With r2SCAN+rVV10, we obtain for a sheet of YFeF6 (space group C2/m) (1 layer) (remark: doubtful) a cell parameter along the b axis of 8.189 Å.
Calculations on substitutional Se on the Si site (site 2 of 2) in O2 Si1 (space group P212121) (1/8 substitution) with GGA-PBEsol yield a cell parameter along the b axis of 6.644 Å and a mean distance between the dopant and its 4 nearest neighbours of 1.829 Å.
Calculations on B3 Ga5 Ta2 W4 (space group C2) with r²SCAN (remark: doubtful) yield a cell parameter along the b axis of 15.47 Å.
With r²SCAN, we obtain for CrMnO4 (space group Cmcm) (remark: not the ground state; doubtful) a cell parameter along the b axis of 8.202 Å and a cell parameter along the c axis of 6.398 Å. As measured, CrMnO4 (Cmcm) has a = 5.588, b = 8.457, c = 6.521 Å (298 K, diffraction, on the paper's own axes).
With r²SCAN, we obtain for substitutional Sb on the Ge site in Ge1 Li2 S4 Sn1 (space group Cm) (1/4 substitution) a cell parameter along the b axis of 9.312 Å, a cell parameter along the c axis of 5.902 Å, a mean distance between the dopant and its 4 nearest neighbours of 2.474 Å and a change in average atomic volume of 2.763 %.
Calculations on orthorhombic CaCl2 (space group Pnnm) with GGA-PBEsol yield a cell parameter along the b axis of 6.385 Å and a cell parameter along the c axis of 4.132 Å. In experiments on CaCl2 (Pnnm), a = 6.261, b = 6.429, c = 4.167 Å (298 K, X-ray powder diffraction, on the paper's own axes).
With HSE, we obtain for GaSc2N3 (space group Imm2) a cell parameter along the b axis of 10.11 Å, a density of 4.157 g/cc, a mean distance to the closest neighbouring atom of 2.017 Å and an average bond length from Sc to its 4 closest atoms of 2.094 Å.
Calculations on substitutional Se on the Sb site in Al1 Ga1 Sb2 (space group C222) (1/16 substitution) with r²SCAN yield a cell parameter along the b axis of 7.587 Å and a cell parameter along the c axis of 7.647 Å.
Calculations on Ag2 Bi1 Li1 Rb3 Sb1 (space group Pm) with HSE yield a cell parameter along the b axis of 6.098 Å, a cell parameter along the c axis of 6.904 Å, a density of 4.587 g/cc, a mean distance to the closest neighbouring atom of 3.111 Å, an average bond length from Bi to its 2 closest atoms of 2.774 Å and an average bond length from Sb to its 2 closest atoms of 2.720 Å.
With r2SCAN+D3(BJ), we obtain for Cu1 F2 O2 (space group C2/m) a cell parameter along the b axis of 2.914 Å and an interaxial angle β in the conventional cell of 93.38 °.
Calculations on C4 Hg1 N4 S4 Zn1 (space group P1) with r²SCAN yield a cell parameter along the b axis of 8.196 Å and a cell parameter along the c axis of 8.197 Å.
Calculations on substitutional Sb on the As site in As1 P3 (space group Cm) (1/12 substitution) with r2SCAN+D3(BJ) yield a cell parameter along the b axis of 3.358 Å, a cell parameter along the c axis of 5.818 Å and a mean distance between the dopant and its 3 nearest neighbours of 2.544 Å.
Calculations on B3 H8 K1 (space group Cmcm) with r²SCAN yield a cell parameter along the b axis of 7.943 Å and a cell parameter along the c axis of 8.029 Å. In experiments on B3 H8 K1 (Cmcm), a = 7.426, b = 8.081, c = 8.196 Å (298 K, diffraction, on the paper's own axes).
Calculations on Cr substituting for Mn in MnPtSe4 (space group C2/m) (1 in 6) with r2SCAN+rVV10 (remark: not the ground state) yield a cell parameter along the b axis of 3.666 Å, a cell parameter along the c axis of 6.315 Å, a mean distance between the dopant and its 6 nearest neighbours of 2.518 Å and a change in average atomic volume of 0.581 %.
With r²SCAN, we obtain for substitutional Sn on the vanadium site in Ca1 O6 V2 (space group C2/m) (1/6 substitution) a cell parameter along the b axis of 3.682 Å, a cell parameter along the c axis of 7.241 Å and a mean distance between the dopant and its 5 nearest neighbours of 2.003 Å.
Calculations on Li9SiGe2 (space group Immm) with GGA-PBEsol (remark: doubtful) yield a cell parameter along the b axis of 6.194 Å and an average bond length from Ge to its 8 closest atoms of 2.681 Å.